First-principles data

Formula & Space group & Case & experiment & Method & Result \\
\hline
α-Ti & - & - & volume 17.64 Å³/atom (diffraction) & PBEsol & volume 17 Å³ per atom \\
rock salt SrS & Fm-3m, #225 & +0.5% uniaxial strain along [001] & unstrained SrS (Fm-3m): band gap 4.1 eV & PBEsol & theoretical band gap 2.3 eV \\